{"formula": "intermetallic La₂ScPd₄Sn₃", "sg": "P4̄m2, no. 115", "xc": "DFT (r2SCAN)", "mean Bader effective charge Q_B of La [e]": 1.55, "mean Bader effective charge Q_B of Sc [e]": 1.49, "mean Bader effective charge Q_B of Pd [e]": -1.10, "mean Bader effective charge Q_B of Sn [e]": -0.06}
{"formula": "C₂₄H₂₈B₂CaN₁₆O₂", "sg": "P1̄, no. 2", "xc": "r2SCAN+rVV10", "pressure derivative of the band gap [meV/GPa]": -147, "calculated derivative of the band gap with respect to ln V [eV]": 1.90, "calculated rate of change of the minimum vertical gap with the natural logarithm of volume [eV]": 1.37, "bulk modulus [GPa]": 12.9}
{"formula": "C10H10O4S2", "sg": "P-1", "xc": "r2SCAN+rVV10", "effective mass of electrons [mₑ]": 2.10}
{"formula": "sodium titanium fluoride NaTiF₅", "sg": "C2/c, no. 15", "xc": "DFT (r2SCAN)", "electronic band gap at the r2SCAN level without SOC [eV]": 4.66}
{"formula": "intermetallic ScNiPd", "sg": "C2/m, no. 12", "xc": "DFT (r2SCAN)", "reflectance at 450 nm [%]": 53, "reflectance at 550 nm [%]": 54, "reflectance at 633 nm [%]": 56, "reflectance at 650 nm [%]": 57}
{"formula": "lanthanum iridium indium antimonide La₂Ir₄InSb₃", "sg": "P4̄m2, no. 115", "xc": "DFT (r2SCAN)", "DOS at the Fermi level (SOC included) [per eV per atom]": 0.62}
{"formula": "titanium silver carbide Ti₂AgC", "sg": "P6₃/mmc, no. 194", "xc": "DFT (r2SCAN)", "V/N [Å3/atom]": 14.1}
{"formula": "thallium lanthanum actinium telluride Tl₃La₂AcTe₆", "sg": "C2/m, no. 12", "xc": "r2SCAN+rVV10", "ΔE(VB1–VB2) [eV]": 0.81}
{"formula": "intermetallic Ca₂ZnAl₇", "sg": "P4mm, no. 99", "xc": "DFT (r2SCAN)", "σ_abs/V for a small spherical nanoparticle in water at λ = 400–700 nm [μm²/μm³]": 8.0, "σ_abs/V for a small spherical nanoparticle in water at λ = 700–1350 nm [μm²/μm³]": 4.8}
{"formula": "titanium vanadium aluminum nitride Ti₄V₂Al₃N₃", "sg": "C2/c, no. 15", "xc": "DFT (r2SCAN)", "per-atom electron population of the occupied Ti(3d) states": 2.8, "band center ε_3d − E_F of occupied Ti states [eV]": -2.65, "per-atom electron population of the occupied V(3d) states": 3.8, "band center ε_3d − E_F of occupied V states [eV]": -2.32, "per-atom electron population of the occupied Al(3p) states": 2.3, "band center ε_3p − E_F of occupied Al states [eV]": -3.25}
{"formula": "C₁₀H₁₄Cl₂N₂O₂Pd", "sg": "P1̄, no. 2", "xc": "r2SCAN+rVV10", "V/N [Å3/atom]": 10.1, "observed": "volume 10.89 Å³/atom (296 K, diffraction)"}
{"formula": "CuTeSe₃", "sg": "P1̄, no. 2", "xc": "hybrid DFT (HSE06)", "calculated E_g^SOC [eV]": 0.00}
{"formula": "potassium lithium molybdenum fluoride KLi₂MoF₆", "sg": "C2, no. 5", "xc": "r2SCAN+U", "molybdenum site moment [μ_B]": 1.75}
{"formula": "Ba2Co(SeO3)2Cl2", "sg": "Pnnm", "xc": "r2SCAN+U", "V/N [Å3/atom]": 17.9, "observed": "volume 17.72 Å³/atom (293 K, diffraction)"}
{"formula": "Ho(SeO₃)Cl", "sg": "Pnma, no. 62", "xc": "hybrid DFT (HSE06)", "remark": "4f levels left out", "calculated lowest direct bandgap [eV]": 6.11}
{"formula": "Rb2NiHCl6", "sg": "C2/m", "xc": "r2SCAN+U+rVV10", "ΔH_f [eV atom⁻¹]": -1.30}